At the HSEsol level, a (100)-oriented tetragonal ZrO$_2$ surface (5.4 Å thick) shows a calculated E$_g$^dir of 4.054 eV. Experiment gives ZrO2 (tetragonal, P42/nmc) a smallest direct gap of 5.87 eV (film, nanostructure, 5 nm layers in Al2O3 nanolaminate, Al2O3 absorption subtracted, optical transmission and reflection).
At the DFT-PBE level, a (100)-oriented ordered Hf$_{0.5}$Ti$_{0.5}$O$_2$ surface (I$\bar{4}$m2) (3.9 Å thick) shows a calculated E$_g$^dir of 4.027 eV.
According to HSE06@PBE, a (10$\bar{1}$1)-oriented LuInO$_3$ surface (R$\bar{3}$) (9.2 Å thick) has a calculated E$_g$^dir of 3.400 eV.
At the PBE0@PBE level, a 2D slab of ordered BiSbSe$_{1.5}$S$_{1.5}$ (Cm) (1L) shows a calculated E$_g$^dir of 2.090 eV.
According to revTPSS, a (10$\bar{1}$0)-oriented hexagonal CsCdBr$_3$ surface (19.8 Å thick) has a calculated E$_g$^dir of 3.318 eV. When bulk CsCdBr3 (P63/mmc) is measured, the optical gap is 4.1 eV (experimental value quoted from earlier work).
At the PBE0@PBE level, In$_2$AlSb$_3$ (P3m1) shows a calculated E$_g$^dir of 1.604 eV.
According to vdW-DF-C09, LaCuOSe (P4/nmm) has a calculated E$_g$^dir of 1.778 eV. Measurements on it find a band gap of 2.8 eV (ZrCuSiAs type).
At the HSE06@PBE level, a (100)-oriented Ga$_3$As$_2$Sb surface (C2) (6.2 Å thick) shows a calculated E$_g$^dir of 0.649 eV.